DFT results

compound	symmetry	system	functional	remark	calculated band gap E_g [eV]	lab value
α-NaAlO2	R-3m, #166	-	hybrid DFT (HSE06)	-	6.95	-
Ga2Si2O7	C2/c, #15	-	G0W0 with spin-orbit coupling	-	7.37	-
ordered Hg0.25Cd0.75O	Pm-3m, #221	-	hybrid DFT (HSE06)	-	0.00	-
ordered Mg0.125Zn0.875Se	F-43m, #216	-	hybrid DFT (HSE06)	-	2.49	-
Tb2CoAl4Ge2	I4/mmm	-	DFT (r2SCAN)	4f levels left out	0.00	-
Cu3Au-type Mn3Ge	-	-	DFT (r2SCAN)	-	0.00	Mn3Ge (phase not stated): band gap = 0 eV (a metal, no gap)
HfZr2N3	P-3m1, #164	-	DFT (PBEsol)	-	0.00	-
SnBr2	Pnma, #62	-	hybrid DFT (HSE06)	-	3.14	band gap = 3.4 eV (powder, 300 K, diffuse reflectance)
Zr10Al6N	P-31m	no spin	DFT (r2SCAN)	-	0.00	-
Mg2GaPN4	Pmn21	-	r2SCAN+rVV10	-	3.12	-
BaCdP	C2/m, #12	-	hybrid DFT (HSE06)	-	0.87	-
Ba3Nb4O12	Im-3m, #229	-	hybrid DFT (HSE06)	-	0.00	-
ferroelectric perovskite CdTiO3	Pna21, #33	-	hybrid DFT (HSE06)	-	4.03	CdTiO3 (Pnma): band gap = 2.8 eV (powder, diffuse reflectance)
WCd7Zn8Sn16Sb32	P-4, #81	-	hybrid DFT (HSE06)	-	0.40	-
wolframite-type InVO4	P2/c, #13	-	hybrid DFT (HSE06)	-	3.05	-
PrInS2	R-3m, #166	-	hybrid DFT (HSE06)	4f levels left out	1.52	-
YInSe3	I41/amd, #141	-	hybrid DFT (HSE06)	-	1.76	-
Sr2Ti3Ta4O18	P21/c, #14	start: r²SCAN	GW (G₀W₀@r2SCAN)	-	5.00	-
Na3Ir4Ge4	I-43m, #217	-	DFT (PBEsol)	-	0.00	-
Ag16PbMg7O32	I-4, #82	-	hybrid DFT (HSE06)	-	0.00	-
Lu2CdO4	Fd-3m	-	hybrid DFT (HSE06)	-	3.83	-
half-Heusler HoPtSb	-	-	DFT (r2SCAN)	4f levels left out	0.39	-
CaMg4Zn	P63/mmc, #194	-	DFT (r2SCAN)	-	0.00	-
LaSnBi	Cmcm, #63	-	r2SCAN+rVV10	-	0.00	-